DFT results

formula; symmetry; case; theory; remark; calculated band gap [eV]; experiment
hexagonal V₄ZnC₂As; P6̄m2; +0.75% uniaxial strain along [11-20]; HSE12s; -; 0.00; -
orthorhombic Ba₄BiI₅; Immm; -; GW (G0W0@r2SCAN); doubtful: the differences between the cells may be largely numerical noise or rounding; 2.46; -
C5FeO5; C2/c; -1% biaxial strain in the (001) plane; HSE06+D3; -; 4.90; -
rhombohedral RbKSrCr₂O₈; R3m; +4.5% biaxial strain in the (0001) plane; DD-PBE0; -; 6.23; -
ScAgCr2O8; I-4m2; -; revM06; -; 3.83; -
trigonal Pb₃SeTe₂; P3̄m1; -; GGA-PBEsol; -; 0.48; -
rhombohedral InGaZnO₄; R3m; -; r2SCANh; -; 2.66; InGaZnO4 (R-3m): band gap 3.5 eV (single crystal)
monoclinic Cd₅ZnS₂Te₄; Cm; +3% biaxial strain in the (001) plane, other dimensions held; r²SCAN; -; 0.83; -
orthorhombic Ta₂Co₃NiSi₄; C222; on the lattice of Hf2Co3NiSi4; HISS; -; 0.00; -
La2RhPt3Si4; P-4m2; -; r²SCAN; -; 0.00; -
cubic TaNbWMo; P4̄3m; -; HSE12s; -; 0.00; -
A15 V₃Sn; Pm3̄n; -0.5% biaxial strain in the (111) plane; HSE; -; 0.00; unstrained V3Sn (Pm-3n): band gap 0 eV (a metal, no gap)
monoclinic HfSn₂Te₆; C2/m; -1.5% uniaxial strain along [001]; LDA; -; 0.00; -
orthorhombic AgInTe₂; Pca2₁; -; GGA-PBEsol; -; 0.00; AgInTe2 (chalcopyrite, I-42d): band gap 0.96 eV
monoclinic Ni₃AuSn₃; Cm; -; HSE; -; 0.00; -
Ti6Al3C2N; P6322; +1.5% biaxial strain in the (0001) plane; GGA-PBEsol; -; 0.00; -
tetragonal TiNi₄Pt₅; P4/mmm; -; mBEEF; -; 0.00; -
cubic Pb₂ScBiO₆; Fm3̄m; -; DD-r2SCANH; -; 3.92; -
trigonal Zn₅HgSe₃Te₃; P3m1; +2.25% shear strain between [11-20] and [1-100]; HSE; -; 1.11; -
tetragonal BaCu₂P₂; I4/mmm; +3.6% biaxial strain in the (100) plane; r²SCAN; -; 0.00; -
Hg2TeS; P1; -; evGW0@r2SCAN; -; 1.34; -
trigonal In₃Ag₂Co₂Sb₃; P3m1; on the lattice of In3Cu2Co2Sb3; SCAN; -; 0.00; -
CsNaO8BrCl; R3m; -; evGW0@r2SCAN; -; 8.41; -
YSc3Pd8Cu4; Immm; -; WC; -; 0.00; -